Computed values

Q: What does DFT (PBEsol) give for trigonal CoNiCu(11-20) surface (space group P3m1) (4.9 Å film)?
A: The net moment is 0.84 μB/atom.

Q: What does optB88-vdW give for trigonal Mn$_{3}$FeTe$_{4}$ (space group P-3m1)?
A: The net moment is 1.53 μB/atom.

Q: What does DFT (PBE) give for hexagonal Fe$_{2}$SeTe(11-20) surface (space group P-6m2) (5.8 Å film)?
A: The net moment is 0.86 μB/atom.

Task: estimate the DFT-LDA result for tetragonal Fe2B (space group I4/mcm).
Answer: net moment 1.04 μB/atom
As measured, it has a saturation moment per atom of 1.28 μB (Al2Cu type, bulk magnetic measurements).

Q: What does DFT (PBE) give for trigonal TiCrSb$_{2}$ (space group P-3m1) (remark: doubtful)?
A: The net moment is 0.48 μB/atom.

Q: What does DFT (PBEsol) give for PdNi4 (space group C2/m)?
A: The net moment is 0.57 μB/atom.

Task: estimate the r2SCAN meta-GGA result for a (111) film of PtFe3 (about 8 Å thick, with Au for the outermost Pt).
Answer: net moment 2.25 μB/atom

Task: estimate the DFT (PBE) result for a thin (110)-oriented layer of PtAl (about 13 Å thick, with Mn for the outermost Al).
Answer: net moment 0.72 μB/atom

Task: estimate the WC result for a thin (110)-oriented layer of PtFe (about 8 Å thick, with Co for the outermost Fe).
Answer: net moment 1.45 μB/atom

Q: What does r2SCAN meta-GGA give for rhombohedral Co$_{3}$Sn$_{2}$S$_{2}$ (space group R-3m)?
A: The net moment is 0.14 μB/atom.
Measurements on it find a saturation moment per atom of 0.1243 μB (powder, magnetisation).

Q: What does DFT (PBE) give for hexagonal Fe$_{3}$Sn(0001) surface (space group P6$_{3}$/mmc) (8.5 Å film)?
A: The net moment is 1.68 μB/atom.

Task: estimate the DFT (PBEsol) result for orthorhombic MoFe$_{2}$B$_{4}$(001) surface (space group Immm) (6.3 Å film).
Answer: net moment 0.47 μB/atom

Task: estimate the r2SCAN meta-GGA result for monoclinic PdNi$_{5}$(100) surface (space group C2/m) (3.8 Å film).
Answer: net moment 0.77 μB/atom

Task: estimate the DFT (PBE) result for an atomically thin sheet of V$_{2}$Cl$_{2}$FBr$_{3}$.
Answer: net moment 0.50 μB/atom

Task: estimate the PW91 result for an atomically thin sheet of WVSe$_{4}$.
Answer: net moment 0.10 μB/atom

Q: What does rVV10 give for a sheet of MoPtS3Se (space group Pm) (2 layers)?
A: The net moment is 0.00 μB/atom.